DFT results

monoclinic PbGe$_{5}$ (space group P2$_{1}$) by HSEsol (remark: doubtful: so small a gap may close between the k-points) => calculated band gap E$_{g}$ 0.09 eV
beta-Si$_{3}$N$_{4}$ (0001) surface (space group P6$_{3}$/m), 4.4 Å thick film by PBEsol => ionization energy 5.88 eV
orthorhombic TiWSi$_{4}$ (010) surface (space group Amm2), 5.0 Å thick film by r2SCAN => D(E) averaged from about 0.2 eV below to about 0.2 eV above E$_{F}$ 0.489 states/eV per atom
monoclinic ordered AlAs$_{0.6}$Sb$_{0.4}$ (space group C2) by PBE => cell length a 13.22 Å, unit-cell edge length b 5.935 Å, c-axis lattice parameter 9.356 Å
rhombohedral BiMn$_{2}$SbO$_{6}$ (space group R3), neutral antisite Sb on the Mn sublattice (site 2 of 2), 30 atoms/cell by PBE+U => calculated energy gap between occupied and unoccupied states 0.000 eV
calcite-type SrCO$_{3}$, Mg-for-Sr substitution, 1 of 8 replaced by PBEsol+D3(BJ) (remark: doubtful: it includes the strain energy of another functional's geometry) => substitutional energy 1.58 eV
hexagonal WSeS (space group P-6m2), vanadium-for-W substitution (next to 3 S and 3 Se), 25% V doping by PBE+D3(BJ) => cell length a 3.214 Å, c-axis lattice parameter 24.71 Å, average distance from the impurity site to the 6 nearest atoms 2.412 Å, lattice volume change on a per-atom basis -0.984 %
2H-SiC (space group P63mc), (10-10) surface, 13.3 Å film, hydrogen-capped by PBEsol+D3 => EA 2.46 eV
orthorhombic TiIrSi$_{2}$ (100) surface (space group Pmn2$_{1}$), 3.9 Å thick film by PW91 => calculated band gap E$_{g}$ 0.00 eV
orthorhombic ZnGe$_{2}$O$_{5}$ (space group Cmcm) by PBE => shear modulus (VRH average) 62.59 GPa, polycrystalline Young's modulus (Hill) 166.8 GPa, Γ-point frequency of the computational cell's topmost phonon branch 805.0 1/cm, Poisson's ratio from the Hill-averaged bulk and shear moduli 0.333, polycrystalline P-wave velocity 6.796 km s⁻¹, polycrystalline shear wave velocity 3.403 km s⁻¹
trigonal BeCl$_{2}$ (space group P-3m1), nanosheet, N = 3 layers by HSE06@PBE => calculated minimum direct band gap 7.667 eV
trigonal Ga$_{2}$BSbAs$_{2}$ (space group P3m1) by LDA => calculated minimum direct band gap 0.664 eV
hexagonal LiO (space group P63/mmc), N substituting for O, 1 in 16 by PBEsol => total spin moment per cell 1 μ_B, largest single-site spin moment (m$_{max}$) 0.232 μ_B
baddeleyite-type TiO$_{2}$ (001) surface, 7.4 Å thick film by PBEsol (remark: doubtful: the cells may differ in a second way, such as a distortion that only some of them made, so their differences needn't come from the stated change) => EA 4.84 eV [lab value: TiO2 (rutile, P42/mnm): electron affinity = 4 eV (single crystal, derived from Au barrier height, assuming effective mass 9 m0, Au Schottky barrier)]
trigonal NiAl$_{2}$ (space group P-3m1), neutral Ni vacancy, 27-atom cell, Ni-rich growth conditions by PBEsol => E$_{form}$ 1.65 eV
vacancy-ordered double perovskite Cs$_{2}$SnBr$_{6}$ (111) surface, 6.2 Å thick film by vdW-DF-cx => EA 4.32 eV
InGa4Al2Sb7 (space group P1), neutral Sb vacancy (site 2 of 7), 28-atom cell, from the pure elements by MACE-MPA-0 (machine-learned potential) => E$_{form}$ 1.80 eV
γ-TeO$_{2}$ (010) surface (space group P2$_{1}$2$_{1}$2$_{1}$), 10.2 Å thick film by PBEsol (remark: doubtful: it includes the strain energy of another functional's geometry) => γ$_{surf}$ 0.36 J/m2
mitrofanovite Pt3Te4 (space group R-3m) by PBE => cell length a 4.045 Å, c-axis lattice parameter 36.62 Å [lab value: a = 3.99, c = 35.4 Å (trigonal layered mitrofanovite, single crystal, hexagonal setting, synchrotron X-ray diffraction)]
orthorhombic ordered W$_{0.5}$Mo$_{0.5}$Te$_{2}$ (space group Pmmn), nanosheet, 1-layer-thick film by SevenNet-l3i5 (machine-learned potential) (remark: doubtful: it includes the strain energy of another functional's geometry) => ΔE$_{f}$ -0.21 eV per atom
monoclinic ordered Ba$_{0.5}$Sr$_{0.5}$Al$_{2}$Ga$_{2}$ (space group C2/m) by r2SCAN (remark: doubtful: it includes the strain energy of another functional's geometry) => BaSrGa$_{8}$–BaSrAl$_{8}$ mixing energy (C2/m endmembers as reference) -54.84 meV/atom
hexagonal MoSSe (space group P-6m2), Sc-for-Mo substitution (next to 6 S), 1 of 8 replaced by rev-vdW-DF2 (remark: doubtful: the moment doesn't fit the electron count, so bands are partly filled on this k-mesh) => total spin moment per cell 0.805 μ_B, largest single-site spin moment (m$_{max}$) 0.145 μ_B
defect chalcopyrite CdIn$_{2}$Se$_{4}$ (space group I-4) by PBE => Γ-point frequency of the computational cell's topmost phonon branch 201.3 1/cm
Bi2Sb2Se3Te3 (space group Pm) by PBE+D4 => ΔE$_{f}$ -0.26 eV per atom
monoclinic ordered WGe$_{0.4}$Si$_{1.6}$ (space group C2/m), Ta-for-W substitution (site 3 of 3), 20% Ta doping by WC => D(E) averaged from about 0.4 eV below to about 0.4 eV above E$_{F}$ 0.227 states/eV per atom
tetragonal LuOCl (space group P4/nmm) by PBE => cell length a 3.738 Å, c-axis lattice parameter 8.267 Å, density 6.509 g cm⁻³, mean nearest-neighbour distance 2.472 Å, mean Lu–neighbor distance (4 nearest neighbors) 2.190 Å
tetragonal VTaO$_{4}$ (100) surface (space group I-4m2), 5.8 Å thick film by PBEsol => mean nearest-neighbour distance 1.894 Å, film thickness t from the outermost nuclear positions 4.774 Å, minimum interatomic distance 1.825 Å
orthorhombic Cs$_{2}$PbCdBr$_{3}$Cl$_{3}$ (space group Cmmm) by PBE => calculated band gap E$_{g}$ 1.69 eV
orthorhombic LiC (space group Immm) by GW (G0W0 from PBE) => calculated band gap E$_{g}$ 5.51 eV
MgSiAs2 (space group P3m1), (11-20) surface, 6.0 Å film by PET-OMat-S (machine-learned potential) => γ$_{surf}$ 0.33 J/m2
rhombohedral GeBi$_{2}$Se$_{2}$Te$_{2}$ (10-11) surface (space group R-3m), 10.7 Å thick film by PBEsol => mean nearest-neighbour distance 2.765 Å, film thickness t from the outermost nuclear positions 11.37 Å, minimum interatomic distance 2.501 Å
rhombohedral ordered Cd$_{0.5}$Hg$_{0.5}$S (11-20) surface (space group R3m), 4.2 Å thick film by PBE => ionization energy 5.80 eV